Calculated properties

| Crystal | Symmetry | Case | expt. | Functional | Remark | Result |
|---|---|---|---|---|---|---|
| tetragonal Hg2Ga4GeSiP8 | P-42m | - | - | HSE | - | calculated energy gap 0.95 eV |
| tetragonal CoNi3Be4B | I4mm | - | - | a learned potential, on a structure that the potential relaxed and DFT didn't | - | MLIP-relaxed volume (no DFT relaxation) 8.32 Å^3/atom; MLIP formation energy (MLIP-relaxed structure, no DFT relaxation) -0.353 eV per atom; MLIP energy above competing phases (MLIP-relaxed structure, no DFT relaxation) 52 meV/atom |
| defect chalcopyrite HgGa2S4(100) slab | - | - | - | r2SCAN+rVV10 | - | E_surf 0.62 J m-2 |
| HgGe2O5 | C2/c | - | - | r²SCAN | - | crystallographic density Dx 7.54 g/cm^3; E_hull (compound itself excluded from the hull) 40 meV/atom; cohesive energy of the solid 4.23 eV per atom |
| tetragonal Li2ZnGeSe4 | I-4 | - | - | GGA-PBEsol | - | shear modulus μ 16 GPa; modulus of elasticity 41 GPa |
| orthorhombic NiF2 | Pbcn | - | NiF2 (P42/mnm): bulk modulus 120.7 GPa (adiabatic) | hybrid HSE06, Reuss's bound at 300 K | - | Reuss bound on the bulk modulus at 300 K calculated with the HSE06 hybrid functional 105.2 GPa |
| tetragonal LiPd2Ga | P4/mmm | - | - | r²SCAN | - | calculated energy gap 0.00 eV |
| monoclinic Rb2BrCl5 | P21/m | - | - | r²SCAN | - | crystallographic density Dx 2.85 g/cm^3; E_hull (compound itself excluded from the hull) -2 meV/atom; cohesive energy of the solid 2.39 eV per atom |
| orthorhombic SrTi2O5(021) slab | Cmcm | - | - | r²SCAN | - | E_surf 0.79 J m-2 |
| Ba3BiAu3F3 | R-3m | - | - | optB86b-vdW | - | atomic volume 26.4 Å^3/atom |
| monoclinic WMoO6 | P21/c | - | - | HSE | - | calculated energy gap 2.87 eV |
| AlCrMoO6 | P42nm | - | - | r2SCAN+U | - | crystallographic density Dx 5.02 g/cm^3; E_hull (compound itself excluded from the hull) 33 meV/atom |
| orthorhombic MgNiMnF6(013) slab | Pmn21 | - | - | r2SCAN+U | - | E_surf 0.70 J m-2 |
| Ti2BN | Cmcm | - | - | r²SCAN | - | magnetic moment per atom 0.00 μB/atom |
| cubic In7AlAs8 | F-43m | - | - | r2SCAN+rVV10 | - | low-frequency dielectric constant 14.7 |
| monoclinic SrCaB12O8N8 | C2 | - | - | HSE | - | atomic volume 10.4 Å^3/atom |
| hexagonal TmHS | P-6m2 | - | - | r²SCAN | 4f levels left out | calculated energy gap 2.12 eV |
| tetragonal YAu2O4 | I41/a | - | - | r²SCAN | - | crystallographic density Dx 10.06 g/cm^3; E_hull (compound itself excluded from the hull) 32 meV/atom; cohesive energy of the solid 4.64 eV per atom |
| KCdGaAs2 | Pnma | - | - | HSE06+D3 | - | calculated energy gap 0.46 eV |
| monoclinic MoTc4Si3(010) slab | C2/m | - | - | r²SCAN | - | E_surf 2.18 J m-2 |
| TiZn2Al | P4/mmm | spin-orbit: if heavy | - | r²SCAN | - | r2SCAN electron-phonon resistivity at 300 K in the lowest-resistivity direction, including any SOC correction 9.04 micro-ohm cm; maximum-to-minimum directional resistivity ratio from r2SCAN with any spin-orbit coupling correction 1.31; phonon-limited electrical resistivity at 77 K from the Ziman formula 1.05 micro-ohm cm; d ln ρe-ph/dT at T = 300 K (r2SCAN, SOC-corrected where applicable) 0.389 % per K; Drude relaxation time at 300 K (r2SCAN, with any spin-orbit correction) 22.7 fs; Drude plasma frequency from r2SCAN, SOC-corrected where applicable 4.69 eV |
| rhombohedral RbLiSi2Te3 | R3c | - | - | r²SCAN | - | heat of formation -0.38 eV per atom |
| VRuB4 | Pmmn | (103) surface | - | r²SCAN | - | E_surf 3.09 J m-2 |
| orthorhombic CsNaCaI3Br | Pnma | - | - | r²SCAN | - | low-frequency dielectric constant 6.1 |
| orthorhombic ThPtSb3 | Pbcm | - | - | r²SCAN | - | B0 90 GPa |
| rhombohedral Y2O3 | R-3c | temperature: 300 | Y2O3 (Ia-3): thermal conductivity 14 W/(m K) (293 K); Y2O3 (bixbyite, Ia-3): thermal conductivity 13.6 W/(m K) (303 K, undoped) | Boltzmann equation in PET-MAD, on a structure that the potential relaxed and DFT didn't | - | proportion of lattice thermal conductivity due to interband phonon tunnelling at 300 K (Boltzmann transport, machine-learned interatomic potential) 2.37 %; fraction of the scattering of heat-carrying phonons arising from four-phonon (4ph) processes at 300 K in a Boltzmann transport calculation with a machine learning interatomic potential (MLIP) 3.5 %; κ-weighted median phonon MFP (MLIP, BTE, 300 K) 86.7 nm; κph(300 K) along a from Boltzmann transport with a machine-learned force field 13.90 W m-1 K-1; MLIP-BTE κl ∥ b at 300 K 13.90 W m-1 K-1; lattice thermal conductivity along [001] at 300 K obtained by solving the BTE with MLIP force constants 13.69 W m-1 K-1 |
| orthorhombic Y4O4S3 | Amm2 | temperature: 300 | - | HSE | - | κL along c at 300 K (HSE06, phonon BTE) 3.51 W m-1 K-1 |
| orthorhombic CsBiUO6(101) slab | Imma | - | - | r²SCAN | - | E_surf 0.46 J m-2 |
| cubic TiNiZn2 | Fm-3m | - | - | r²SCAN | - | transport spin polarisation Pt (negative for minority spin) 0.00 %; smallest unscreened plasma frequency for any polarisation direction 3.07 eV; max. eigenvalue of the ωp tensor 3.07 eV; product of bulk resistivity and electron mean free path 16.8 10⁻¹⁶ Ω m²; resistivity–mean free path product along the most favorable axis 16.8 10⁻¹⁶ Ω m²; resistivity scaling figure of merit ρ0 × λ (worst axis) 16.8 10⁻¹⁶ Ω m² |
| orthorhombic Li2B | Cmcm | - | - | r2SCAN, for the best-conducting or the mean polarisation | - | lowest plasmon excitation energy (polarization-averaged or polarized along the best-conducting direction) 7.08 eV |
| monoclinic HfZr2TiPt4 | Pm | - | - | r²SCAN | - | atomic volume 18.3 Å^3/atom |
| rhombohedral Ba3SiO | R-3c | - | Ba3SiO (orthorhombic inverse perovskite, Pnma): band gap 0.62 eV (ceramic, 300 K, diffuse reflectance) | HSE | - | calculated energy gap 0.44 eV |